DFT results

body-centered cubic zirconium | MS-B86bl | volume 22.7 Å³/atom [experiment: volume = 23.72 Å³/atom (diffraction)]
Ba5Bi2OTe (P4/mmm) | MN12-SX | calculated band gap 1.00 eV
Fe<sub>2</sub>CoAlC (No. 123), under an applied pressure of 3 GPa | DFT (PBEsol) | lattice constant a 3.685 Å | lattice constant c 3.679 Å | density 6.967 g/cm³ | mean distance to the nearest neighbour 1.994 Å | shortest distance from Al to its first shell of neighbours 2.604 Å | longest distance from Al to its first shell of neighbours 2.606 Å
SrAuSe<sub>2</sub> (No. 12) | HSE06 hybrid DFT (remark: doubtful: the cells may differ in a second way, such as a distortion that only some of them made, so their differences needn't come from the stated change; without LO-TO splitting) | highest zone-center phonon 210 cm-1